Computed values

- rutile hafnium oxide (space group P42/mnm, No. 136), (0 0 1)-oriented surface, 9.6 Å thick layer: HSE06 computed smallest direct gap 5.420 eV [measured: bulk HfO2 (monoclinic, P21/c): smallest direct gap 5.61 eV (powder, 300 K, diffuse reflectance)]
- ScInGa2N4 (space group Pm, No. 6), sulfur-on-nitrogen substitution (S_N) (site 4 of 4), sublattice concentration 1/16: PBEsol unit-cell parameter a 5.394 Å, b lattice parameter 3.389 Å, c-axis lattice parameter 5.929 Å, average distance from the dopant site to its 4 nearest neighbors 2.436 Å, change in average atomic volume 4.201 %
- ScAgGe (space group P31m, No. 157), neutral silver antisite on the germanium site (Ag_Ge) (next to 3 Ag and 6 Sc), 27-atom cell, chemical potentials of the pure elements: rev-vdW-DF2 (remark: doubtful: it includes the strain energy of another functional's geometry) formation enthalpy 2.04 eV
- monoclinic Nb6C5 (space group C2/m, No. 12): PBE unit-cell parameter a 5.495 Å, b lattice parameter 9.491 Å, c-axis lattice parameter 5.481 Å, D_calc 7.618 g/cm3, mean NN distance 2.147 Å, β (conventional cell) 109.7 deg [measured: a = 5.447, b = 9.435, c = 5.447 Å (diffraction, on the paper's own axes)]
- potassium hexachlorotungstate(IV) (space group Fm-3m, No. 225): PBE (remark: doubtful) density of electronic states g(E) within roughly 0.4 eV on either side of the Fermi level 0.776 states/eV per atom
- MgZn2O3 (space group P3m1, No. 156), (11-20)-oriented surface, 8.2 Å thick layer: PBE ionisation energy 5.62 eV
- lithium thiophosphate (space group I-42m, No. 121), (1 0 0)-oriented surface, 11.1 Å thick layer: PBEsol0 ionisation energy 6.84 eV
- β-silver iodide (space group P63mc, No. 186): SCAN computed largest gap near EF 1.710 eV, computed E_gap (HOMO-LUMO) 1.710 eV [measured: band gap 2.8 eV]
- Ru3Sb (space group Pm-3m, No. 221): PBEsol unit-cell parameter a 3.902 Å, D_calc 11.87 g/cm3, mean NN distance 2.759 Å, minimum atomic pair distance r_min 2.759 Å
- Zr3Si3N8 (space group R3), neutral N vacancy (next to 3 Si), 28-atom cell: r2SCAN avg. 1NN radial relaxation around the defect (+ outward, − inward) 0.055 Å, max. displacement of host atoms 0.157 Å
- Al5InAs6 (space group Cm), (010) surface, 6.1 Å film: HSE06 computed smallest direct gap 0.992 eV
- ordered Sn0.5Ge0.5Te (space group Cm, No. 8), (0 1 0)-oriented surface, 8.6 Å thick layer: LAK computed smallest direct gap 0.691 eV
- KRb3Se2Br6Cl6 (space group R3m), Sb substituting for Se (site 2 of 2), 1 in 4: PBE+D3(BJ) (remark: doubtful: the moment doesn't fit the electron count, so bands are partly filled on this k-mesh) computed largest gap near EF 0.754 eV, computed E_gap (HOMO-LUMO) 0.000 eV
- cadmium hafnate (space group R3c, No. 161): PBEsol (remark: doubtful) mean NN distance 2.082 Å, c-axis lattice parameter 14.33 Å
- Na2HgO2 (space group I4/mmm): PBE E_f -1.07 eV/atom
- CsICl2 (space group R-3m), (11-20) surface, 6.0 Å film: LDA ionisation energy 6.17 eV
- SrCaOsH6 (space group F-43m, No. 216): r2SCAN+SOC average volume per atom 11.4 Å3/atom
- TaNb2VP4 (space group Cm, No. 8): SevenNet-l3i5 (machine-learned potential) Hill-averaged shear modulus GH 94.38 GPa, Hill-averaged Young's modulus 243.8 GPa, highest Γ-point phonon frequency of the simulation cell 386.6 1/cm, excess enthalpy over a mechanical mixture of Cm TaNb3P4 and Cm TaV3P4 13.45 meV per atom
- SrMg2Bi2 (space group P-3m1, No. 164), (11-20)-oriented surface, 7.2 Å thick layer: PBEsol computed smallest direct gap 0.449 eV
- fluorite-type nickel disilicide, (1 1 0)-oriented surface, 9.6 Å thick layer: PBE surface energy per unit area 1.14 J/m^2
- WAl2 (space group Cmmm, No. 65), (1 0 0)-oriented surface, 7.3 Å thick layer: LDA E_vac − EF 4.66 eV
- CsCl-type cobalt monosilicide, (1 1 0)-oriented surface, 5.8 Å thick layer: PBEsol density of electronic states g(E) within roughly 0.2 eV on either side of the Fermi level 0.627 states/eV per atom, spin polarization near the Fermi level 2.61 %, maximum local spin moment 0.173 μ_B
- Mn2Fe3Co3 (space group R-3m): MEAM (force field) elastic Debye temperature θD 424.6 K
- MnP-type IrSi (space group Pnma): PBEsol average volume per atom 14.0 Å3/atom [measured: volume 13.99 Å³/atom (diffraction)]